DFT results

| compound | symmetry | system | theory | result | observed |
|---|---|---|---|---|---|
| Si₂As | R-3 | - | HSE06+D3 | computed bandgap energy 0.16 eV | - |
| Zn₂TiSnN₄ | Pmn2₁ | - | r2SCAN+rVV10 | magnetization M 0.00 μB per atom | - |
| AuSbS2 | C2/c | - | r2SCAN | modulus of elasticity in shear 5 GPa; Young's modulus E 14 GPa | - |
| HgGa₂SiAs₄ | I-42m | - | HSE06 | computed bandgap energy 0.88 eV | - |
| SnWO₄ | Cmmm | - | r2SCAN+U | volume per atom 11.9 Å^3/atom | SnWO4 (Pnna): volume 13.65 Å³/atom (diffraction) |
| SrAc2MoO6 | P21/c | - | r2SCAN+U | maximum atomic magnetic moment μ_max 1.12 μB; net magnetization 0.00 T; FM stabilisation energy against the most favourable competing order -2 meV per magnetic atom | - |
| Nb₃Tc₄Al₂ | I4/mmm | - | r2SCAN | theoretical density 8.68 g cm⁻³; E_hull (compound itself excluded from the hull) -12 meV per atom; E_coh 6.19 eV per atom; total DOS at the Fermi energy 0.42 per eV per atom | - |
| U₂Mo₂C₃ | C2/m | - | r2SCAN | maximum atomic magnetic moment μ_max 1.36 μB; net magnetization 0.00 T; magnitude of the spin polarization at the Fermi level 0.00 %; FM stabilisation energy against the most favourable competing order -21 meV per magnetic atom | - |
| Ti₂WRe₅ | R-3m | (0001) surface | r2SCAN | surface energy γ 3.37 J m-2 | - |
| Cu2CdO4 | I41/a | - | r2SCAN+U | κL along a at room temperature (BTE, r2SCAN+U) 8.50 W/(m·K); b-axis κL at room temperature from the phonon BTE with r2SCAN+U 8.50 W/(m·K); lattice thermal conductivity along the c axis at room temperature (BTE, r2SCAN+U) 10.73 W/(m·K); r2SCAN+U Boltzmann-transport lattice thermal conductivity κl along the highest-κ direction at room temperature 10.73 W/(m·K); thermal-conductivity-weighted median phonon mean free path Λ50 at room temperature (Boltzmann transport, r2SCAN with Hubbard U) 49.3 nm; κl,avg (300 K, isotopically pure, BTE, r²SCAN+U) 9.36 W/(m·K) | - |
| wurtzite BeTe | P63mc | temperature: 300 | r2SCAN | r2SCAN BTE lattice thermal conductivity along c at room temperature 58.14 W/(m·K) | - |
| SiTeS | P2₁/c | - | HSE06 | computed minimum vertical gap between the valence and conduction bands 2.59 eV | - |